Within MS-PBEl, W3NbSi8 (Pmmm) is found to have an atomic volume of 14 Å^3/atom.
W2Ni2TiHf (Imm2) was studied in PET-OMat-S (machine-learned potential), where its atomic volume equals 16 Å^3/atom.
I2Br (C2) was studied in PET-OMat-S+D3(BJ) (machine-learned potential), where its atomic volume equals 39 Å^3/atom.
GaAlIn2As2Sb2 (Pm) (+3% isotropic strain within the (001) plane) was studied in DFT (r2SCAN), where its atomic volume equals 30 Å^3/atom.
MgGa2SiN4 (I-42m) was studied in r2SCAN+D3(BJ)-ATM, where its atomic volume equals 11 Å^3/atom.
Ti2K2F4BrCl3 (I4mm) was studied in DFT (r2SCAN), where its atomic volume equals 22 Å^3/atom.
Within HSEsol, Ga2ZnAgLa (I-4m2) is found to have an atomic volume of 20 Å^3/atom.
SnGaAlMgAs4 (I-4) (at a pressure of 2 GPa) was studied in PBEsol+D3(BJ), where its atomic volume equals 24 Å^3/atom.
Within SG4, Ga4InP3Sb2 (R3m) (+3% isotropic strain within the (0001) plane) is found to have an atomic volume of 25 Å^3/atom.
Within DFT (PBEsol), Ga2TeS5 (P1) (remark: doubtful: two programs disagree under PBEsol) is found to have an atomic volume of 25 Å^3/atom.
Within MS1, Hg3PbS4 (P-43m) is found to have an atomic volume of 28 Å^3/atom.
AgLaSeS (P3m1) was studied in DFT (PBEsol), where its atomic volume equals 26 Å^3/atom.
CdPd5As (P4/mmm) was studied in rVV10, where its atomic volume equals 17 Å^3/atom.
SnMnNa2S4 (I-4) (+3% isotropic strain within the (001) plane) was studied in DFT (PBEsol) (remark: doubtful: it relaxed to a cell whose proportions differ from the given one's by over 8%), where its atomic volume equals 24 Å^3/atom.
IrRhPt10 (I4/mmm) (at 1.5 GPa) was studied in DFT (PBEsol), where its atomic volume equals 15 Å^3/atom.
Within DFT (r2SCAN), AlIn3N3P (Cm) is found to have an atomic volume of 16 Å^3/atom.
Al2BeSiP4 (I-42m) was studied in PET-OMat-S (machine-learned potential), where its atomic volume equals 19 Å^3/atom.
Pt2Si3 (P6_3/mmc) was studied in AM05, where its atomic volume equals 16 Å^3/atom.
Within DFT (PBEsol), Mg2Zr3TiO10 (Cm) is found to have an atomic volume of 13 Å^3/atom.
Within optB86b-vdW, ZnZr3 (Pmmm) is found to have an atomic volume of 20 Å^3/atom.
chalcopyrite zinc tin diarsenide was studied in DFT (r2SCAN), where its atomic volume equals 25 Å^3/atom. Experiment gives it a volume of 25.04 Å³/atom (diffraction).
β-mercuric sulfide (F-43m) was studied in DFT (r2SCAN), where its atomic volume equals 26 Å^3/atom. When it is measured, the volume is 25.05 Å³/atom (diffraction).
Within DFT (r2SCAN), AlGaIn2SbP3 (Pm) is found to have an atomic volume of 25 Å^3/atom.
Within rVV10, GeSb2Se4 (R-3m) is found to have an atomic volume of 27 Å^3/atom.